Calculated properties

In the lab, KTaO3 (Pm-3m) shows a formation enthalpy of -1408 kJ/mol, or -2.919 eV/atom (perovskite, powder, calorimetry). According to MACE-MPA-0 (machine-learned potential), KTaO3 (Pm-3m) has an E_f of -2.82 eV/atom.
According to DFT-r2SCAN, LaAgNi (P-6m2) (remark: doubtful: it includes the strain energy of another functional's geometry) has an E_f of -0.19 eV/atom.
According to TPSS, In6AlSb2As5 (Cm) (remark: doubtful: it includes the strain energy of another functional's geometry) has an E_f of -0.18 eV/atom.
According to PBE+D3(BJ), VPtS4 (P2/m) has an E_f of -0.61 eV/atom.